DFT results

Q: What does LDA give for Mg2Pb [No. 225]?
A: The atomic volume is 26.0 Å³ per atom.
Experimentally, it has a volume of 26.38 Å³/atom (293 K, diffraction).

Q: What does MACE-MPA-0 (machine-learned potential) give for Sn2Si3C5 [Cm] (+2.4% uniaxial strain along [010], other dimensions held)?
A: The strain energy is 7.304 meV per atom and the σ_uniaxial (tensile > 0) is 7.537 GPa.

Q: What does HSE06 give for La2GeI2 [No. 166]?
A: The calculated band gap is 0.57 eV.

Task: estimate the TPSS result for YNbO4 [No. 4] (-2% (001) biaxial strain).
Answer: atomic volume 12.0 Å³ per atom
As measured, unstrained YNbO4 (C2/c) has a volume of 12.22 Å³/atom (diffraction).

Task: estimate the PBE0 result for Cd5S3Se2 [No. 160] (+1% (0001) biaxial strain).
Answer: calculated Eg (direct) 2.299 eV

Task: estimate the MACE-MPA-0 (machine-learned potential) result for PbSrHfNbO6 [No. 216] (remark: without LO-TO splitting).
Answer: ω_max(Γ) 697 1/cm

Task: estimate the RPBE result for Zn5Se2Te3 [No. 119].
Answer: atomic volume 29.1 Å³ per atom

Q: What does GLLB-SC give for h-BN [P63/mmc] (-3% uniaxial strain along [1-100], other dimensions held)?
A: The calculated band gap is 6.49 eV.
When unstrained BN (hexagonal, P63/mmc) is measured, the band gap is 6.4 eV (approximate).

Q: What does PBE give for Sr2RuNbO6 [No. 123] (+3% (001) biaxial strain)?
A: The atomic volume is 13.6 Å³ per atom.

Task: estimate the r²SCAN result for In2GaAlO6 [No. 187].
Answer: atomic volume 11.2 Å³ per atom

Q: What does revPBE give for hexagonal diamond Si (-0.75% (0001) biaxial strain)?
A: The atomic volume is 20.4 Å³ per atom.
In experiments on unstrained Si (Fd-3m), the volume is 20.02 Å³/atom (300 K, diffraction).

Task: estimate the PBE result for ScInN2 [No. 156] ((0001) in-plane biaxial strain of +3.6%, no out-of-plane cell relaxation) (remark: doubtful).
Answer: mean electronic dielectric constant ε∞ 7.454 and isotropically averaged refractive index n(λ → ∞) 2.730

Q: What does PBEsol give for Cu2InScO4 [No. 162]?
A: The orientationally averaged effective hole mass (harmonic average) is 2.936 m0 and the total energy with respect to the P-3m1-ordered phase is 18.57 meV per atom.

Task: estimate the PBEsol result for Cu2CdSnO4 [P-3m1].
Answer: density of states within about 0.4 eV of the Fermi energy 0.406 states/eV per atom, near-EF spin polarization -22.81 % and highest spin magnetic moment among all atomic sites 0.169 Bohr magnetons

Task: estimate the LDA result for NaAu2 [Fd-3m] (-1.5% biaxial strain in the (001) plane, other dimensions held).
Answer: DOS at the Fermi level 0.218 states/eV per atom, strain energy 6.382 meV per atom and average in-plane normal stress (+ tensile, − compressive) -3.557 GPa

Q: What does PBE give for Ni4ZnO5 [No. 71] (remark: doubtful)?
A: The total magnetic moment per atom is 0.77 μ_B/atom.